FeCoPtNi (I-4m2), (100) surface, 5.5 Å film by HSE06 → calculated band gap 0.00 eV
orthorhombic Ru6 Ti5 W1 (Immm), (001) face, 6.5 Å film by LDA → calculated band gap 0.00 eV
GdPtP (P-6m2) by HSE06 → calculated band gap 0.00 eV
hexagonal Co2 Ga3 Rh1 Zr3 (P-62m), (10-10) face, 6.0 Å film by HSE06 → calculated band gap 0.00 eV
ScPdIn2 (Cmcm) by HSE12s → calculated band gap 0.00 eV
orthorhombic I1 O2 Pb1 Sb1 (Cmcm) by HSE06 → calculated band gap 2.51 eV; vs observed: I1 O2 Pb1 Sb1 (alloy, I4/mmm): band gap 2.48 eV (UV/Vis diffuse reflectance)
MnNb5Ge2 (P-4m2) by PBEsol → calculated band gap 0.00 eV
monoclinic Ag4 In2 Zn1 (C2/m), (100) face, 11.9 Å film by HSE06 → calculated band gap 0.00 eV
rhombohedral Ca2NH (calcium nitride hydride) (R-3m), (11-20) face, 14.1 Å film by HISS → calculated band gap 2.20 eV
tetragonal Ni5 Se2 Sn1 (I4/mmm), nanosheet, 2 layers by HSE06 → calculated band gap 0.00 eV
Ta3Mo8 (C2/m), (110) surface, 8.3 Å film by PBEsol → calculated band gap 0.00 eV
cubic Co1 Rh1 Ti1 Zn1 (F-43m), (110) face, 8.3 Å film by OFR2 → calculated band gap 0.00 eV
orthorhombic Ba1 O4 Sr1 Zn2 (Amm2) by WC → calculated band gap 2.21 eV
tetragonal Ge1 Li2 Pb1 Se4 (I-42m), (100) face, 10.3 Å film by revTPSS → calculated band gap 1.74 eV
Ba4N2FBr (C2/m) by B3PW91 → calculated band gap 2.38 eV
triclinic As3 Fe2 P5 Si8 (P1) by M06-HF → calculated band gap 5.48 eV
TiIrZn2 (F-43m) by HSE06 → calculated band gap 0.00 eV
tetragonal Cl1 O4 Sb2 Yb1 (P4/mmm) by HSE06 (remark: 4f levels left out) → calculated band gap 0.00 eV
triclinic O7 Ti2 V2 (P-1), (010) face, 5.0 Å film by PBEsol → calculated band gap 0.00 eV
orthorhombic Co2 Mg1 P2 (Fmmm) by PBEsol+SOC → calculated band gap 0.00 eV
monoclinic H2 Hf1 Se2 (C2/m), (010) face, 11.4 Å film by HSE06 → calculated band gap 1.71 eV
CsBr, (10-10) film, about 13 Å thick, with Tl for the outermost Cs by HSEsol → calculated band gap 4.31 eV
cubic Ge4 Li4 Lu3 Pt4 Y1 (P-43m) by HSE06 → calculated band gap 0.90 eV
monoclinic As3 Ba4 Hg2 P1 (Cm) by HSE06 → calculated band gap 0.67 eV